Calculated properties

With PBEsol, we obtain for Co4Pt5Cu (space group P4/mmm) a DOS within ~0.2 eV of EF of 1.018 states/eV per atom, a near-EF spin polarization of -57.47 %, a maximum spin magnetic moment on a single atom of 1.872 μB, an element-resolved orbital moment for the most magnetic element of 0.080 μB, a G_VRH of 115.6 GPa and a Hill Young's modulus EH of 299.9 GPa.

Calculations on BaAg2SiTe3Se (space group #35) with TASK yield a calculated Eg of 1.22 eV.

With PET-MAD-S 1.6 (machine-learned potential), we obtain for strontium palladium lithium arsenide (Sr2PdLiAs2) (space group #187) (uniaxial ε_[010] = +1%, ε⊥ = 0) a total energy per atom referenced to zero strain of 0.695 meV/atom and a σ (uniaxial, tension positive) of 0.964 GPa.

With optB88-vdW, we obtain for hcp Cd (space group #194) (under 3 GPa) (remark: without LO-TO splitting) a highest phonon wavenumber at q = 0 (without LO–TO splitting) of 140 cm-1.

Calculations on calcium nickel oxide (Ca2NiO4) (space group #139) (ISPIN = 1) with PBEsol yield a calculated Eg of 0.00 eV.

As measured, unstrained HfTe5 (Cmcm) has a band gap of 0.02 eV (single crystal, Arrhenius fit of resistance). With HSE06, we obtain for hafnium telluride (HfTe5) (space group #63) (in the unit cell of CrTe5) a calculated Eg of 0.00 eV.

Calculations on rubidium silver rhodium fluoride (Rb2AgRhF6) (space group #225) with HSE06 yield a calculated lowest direct bandgap of 3.858 eV.

With PBEsol, we obtain for Ni3Cu2Al (space group C2/m) a softest optical mode frequency at q = 0 (negative if unstable) of 137.8 cm-1.

Calculations on HfTaS3Te (space group #156) with r2SCAN (remark: doubtful) yield a DOS within ~0.2 eV of EF of 0.459 states/eV per atom.

Calculations on the La-Sc-Sn compound La2ScSn2 (space group #71) with AM05 yield a DOS within ~0.2 eV of EF of 0.994 states/eV per atom.

Calculations on sodium silver bismuth sulfide (Na2AgBiS4) (space group #85) (P-4 ordering, 33% unlike pairs) with r2SCAN yield a ΔEf of -0.54 eV atom⁻¹.

Calculations on Ca4Hf3O10 (space group I4/mmm) with r2SCAN yield an atomic volume of 13.7 A^3/atom.

Calculations on Zn5SeTe4 (space group #82) with SevenNet-0 (machine-learned potential) yield a G_VRH of 14.87 GPa, a Hill Young's modulus EH of 40.02 GPa, a C11 of 59.69 GPa, a C12 of 33.23 GPa, a C13 of 37.09 GPa and a C33 of 55.00 GPa.

Calculations on PbLa2O4 (space group Cmcm) with PBEsol+D3 (remark: doubtful: it includes the strain energy of another functional's geometry) yield a ΔEf of -2.78 eV atom⁻¹.

Calculations on SnSb4Se7 (space group #164) with BEEF-vdW yield a ΔEf of -0.29 eV atom⁻¹.

With EAM (force field), we obtain for the Co-Pd-Fe compound Co2PdFe4 (space group #107) (+0.8% (110) biaxial strain) an atomic volume of 12.0 A^3/atom.

With r2SCAN, we obtain for Sr2YTaO6 (space group P21/c) a shortest Sr nearest-neighbour distance of 2.519 Å and a longest Sr bond length in the first coordination shell of 2.924 Å.

Calculations on CaAu2GeS2Se2 (space group #18) with PBEsol yield a calculated Eg of 0.85 eV.

With HSE12s, we obtain for Cs2CdPH (space group #11) a calculated Eg of 2.18 eV.

With HSE12, we obtain for PbGeAs2 (space group #122) an atomic volume of 26.2 A^3/atom.

Calculations on zirconium cobalt silicide (ZrCo6Si6) (space group #191) (sheared by +3.38% between the [1-100] and [0001] axes) with GFN1-xTB (tight binding) yield a total energy per atom referenced to zero strain of 3.446 meV/atom and a shear component of the stress tensor of 2.580 GPa.

With vdW-DF3-opt2, we obtain for copper gallium aluminum sulfide (Cu2GaAlS4) (space group #82) (+3% [110] uniaxial strain) a directionally averaged hole effective mass (harmonic mean) of 0.583 mₑ.

With MACE-MPA-0 (machine-learned potential), we obtain for indium copper iron telluride (InCuFe2Te4) (space group #121) a softest optical mode frequency at q = 0 (negative if unstable) of 58.13 cm-1.

Calculations on LaCoNb2O7Br (space group P4/mmm) (+1.5% biaxial strain in the (001) plane) with r2SCAN yield an atomic volume of 15.2 A^3/atom.